Compound & Space group & Case & Method & Remark & Result & experimental value \\
\hline
Ti6Fe7Cd16 & Fm-3m & - & PBE & - & E_f 0.21 eV atom⁻¹ & - \\
GeSb2Se2Te2 & I-4m2, No. 119 & - & PBE & - & cell volume per atom 29.1 A^3/atom & - \\
SnSi2O6 & C222, No. 21 & +1.5% isotropic strain within the (100) plane & PBE & - & cell volume per atom 16.8 A^3/atom & - \\
Ti4Al2CN & P-3m1, No. 164 & - & PBEsol & - & electronic DOS in a window of about ±0.2 eV centered on the Fermi energy 0.460 states/eV per atom & - \\
ilmenite (TiFeO3) & - & - & PBE & - & cell volume per atom 10.5 A^3/atom & volume = 10.53 Å³/atom (diffraction) \\
MgZnGeO4 & I212121 & +2.4% uniaxial strain along [010], other dimensions held & PBE & - & computed band-gap energy 2.43 eV & - \\
GeSiO4 & C2, No. 5 & fixed SnSiO4 cell & LDA & - & computed band-gap energy 3.72 eV & - \\
RuFe2Pt & P4/mmm, No. 123 & +0.5% isotropic strain within the (001) plane & PBEsol & - & cell volume per atom 12.9 A^3/atom & - \\
Nb3ReS4Se4 & P3m1, No. 156 & pressure: 4 GPa & LDA & - & electronic DOS in a window of about ±0.4 eV centered on the Fermi energy 0.693 states/eV per atom & - \\
WSi3C4 & P3m1, No. 156 & - & PET-MAD-S 1.6 (machine-learned potential) & - & minimum optical phonon frequency ω_min at the Γ point (imaginary modes negative) 108.8 1/cm & - \\
SnPtTe4 & C2/m, No. 12 & - & optB88-vdW & without LO-TO splitting & top zone-centre optical mode 153 1/cm & - \\
HfZrSi2O8 & I-4m2, No. 119 & - & LDA & - & cell volume per atom 10.6 A^3/atom & - \\
boron nitride & - & 2D sheet & WC & - & computed band-gap energy 4.53 eV & - \\
Al3NAs2 & I-4m2, No. 119 & - & r2SCAN & - & cell volume per atom 17.7 A^3/atom & - \\
Y-123 (YBa2Cu3O7) & - & - & PBE & doubtful & electronic DOS in a window of about ±0.4 eV centered on the Fermi energy 0.300 states/eV per atom & - \\
PdNiGeSi & Pmm2 & at 1.5 GPa & PET-OMat-S (machine-learned potential) & - & cell volume per atom 13.7 A^3/atom & - \\
α-Bi2SeO5 & Aem2 & -0.8% biaxial strain in the (001) plane & PBE0 & doubtful: the step to a band edge, which was taken from another method's bands, may not hold here & computed direct gap Eg,dir 4.638 eV & - \\
Pb2SSe & R-3m, No. 166 & uniaxial strain ∥ [1-100]: -1% & HSE06 & - & computed band-gap energy 0.83 eV & unstrained PbS0.5Se0.5 (alloy, Fm-3m): band gap = 0.33 eV (300 K) \\
In3PAsSb & P3m1, No. 156 & - & PET-OMat-S (machine-learned potential) & without LO-TO splitting & top zone-centre optical mode 278 1/cm & - \\
Pt3Mg3SnSb & Pmm2 & - & SevenNet-l3i5 (machine-learned potential) & doubtful: it relaxed to a cell whose proportions differ from the given one's by over 8% & minimum optical phonon frequency ω_min at the Γ point (imaginary modes negative) -25.22 1/cm & - \\
WGeSi & Cmcm & +1% biaxial strain in the (010) plane & PBEsol & doubtful & electronic DOS in a window of about ±0.2 eV centered on the Fermi energy 0.146 states/eV per atom & - \\
C40 VSi2 & P6422 & -3% biaxial strain in the (10-10) plane & r2SCAN & - & lattice constant c 6.132 Å; crystallographic density Dx 4.985 g/cm³; ⟨dNN⟩ 2.409 Å; shortest bond length from V to its first coordination sphere 2.425 Å; maximum first-shell bond length around vanadium 2.690 Å; out-of-plane strain normal to (10-10) 1.185 % & unstrained VSi2 (CrSi2 type, P6222): density = 4.71 g/cm³ (X-ray); unstrained VSi2 (hexagonal, CrSi2 type, P6222): a = 4.562, c = 6.359 Å \\
TiIrSi4 & R-3m, No. 166 & fixed TiNiSi4 cell & PBE & - & electronic DOS in a window of about ±0.2 eV centered on the Fermi energy 0.348 states/eV per atom & - \\
B2 RhAl & Pm-3m & at 7.5 GPa & LDA & - & cell volume per atom 12.5 A^3/atom & - \\
Mn2Au3Ni3 & P-4m2, No. 115 & fixed Mn2Pd3Ni3 cell & LDA & - & magnetic moment 1.13 μB per atom & - \\
La3YO6 & P3m1, No. 156 & uniaxial strain ∥ [1-100]: -1% & HSE06@PBE & - & computed direct gap Eg,dir 5.944 eV & - \\
NaLiNb2O6 & R3 & at 2 GPa & HSE06@PBE & - & computed band-gap energy 5.10 eV & - \\
lead zirconate titanate 50/50 & P4/mmm, No. 123 & initial space group P4/mmm & MACE-MPA-0 (machine-learned potential) & - & minimum optical phonon frequency ω_min at the Γ point (imaginary modes negative) -255.9 1/cm & - \\
PbSrHfZrO6 & F-43m, No. 216 & - & LDA & - & conduction-band effective mass 0.36 m_0 & - \\
ScAlN2 & P3m1, No. 156 & pressure: 5 GPa & PBEsol & - & cell volume per atom 11.9 A^3/atom & - \\
iridium & - & - & r2SCAN & - & crystallographic density Dx 22.33 g/cm³; ⟨dNN⟩ 2.724 Å; a-axis lattice constant 3.852 Å; average Ir-site bond length (12 nearest neighbors) 2.724 Å & density = 22.4 g/cm³ (298 K, rounded value), a = 3.839 Å (293 K) \\
InGaSe2 & - & 2D sheet, strained +0.75% along both in-plane axes & HSE06+D3(BJ) & - & computed band-gap energy 2.43 eV & - \\